- monoclinic hafnium tungsten oxide (HfWO₄) (Pc, monoclinic), +2% strain applied along the [001] axis: DFT-PBEsol calculated E_g 0.0 eV
- tetragonal strontium diazenide (I4/mmm, tetragonal), lattice fixed to that of CaN₂: rev-vdW-DF2 wavenumber of the lowest-lying optical phonon at the Brillouin zone centre (negative if imaginary) 343.5 cm^-1
- hexagonal zirconium vanadium sulfide (ZrVS₄) (P6̄m2, hexagonal): vdW-DF volume per atom 22 Å3/atom
- cubic germanium telluride: DFT-PBEsol G_VRH 46.40 GPa, Hill Young's modulus E_H 109.4 GPa, elastic stiffness c11 174.6 GPa, elastic stiffness c12 -1.98 GPa, elastic stiffness c44 29.25 GPa [measured: GeTe (R3m): shear modulus = 20 GPa (resonant ultrasound spectroscopy at room temperature), Young's modulus = 50.9 GPa (resonant ultrasound spectroscopy at room temperature)]